Janus SnSSe (P3m1) by LDA (VWN) -> mh* (harmonic average over directions) 0.671 m₀
barium iron tantalate (P4/mmm, no. 123) by revTPSS (remark: not the ground state) -> DOS within ~0.2 eV of EF 0.209 states/eV per atom, spin polarization P close to the Fermi level -62.39 %, highest spin moment of any atom 3.649 μ_B
CoCuAl2 (P4/mmm) by SevenNet-l3i5 (machine-learned potential) (remark: doubtful: it relaxed to a cell whose proportions differ from the given one's by over 8%) -> min. optical phonon freq. at Γ (imag. as negative) 121.0 cm-1
zircon gadolinium orthovanadate, under biaxial strain of -1% in the (001) plane by DFT (PBE) -> average volume per atom 14 Å3/atom [expt.: unstrained GdVO4 (I41/amd): volume 13.86 Å³/atom (293 K, diffraction)]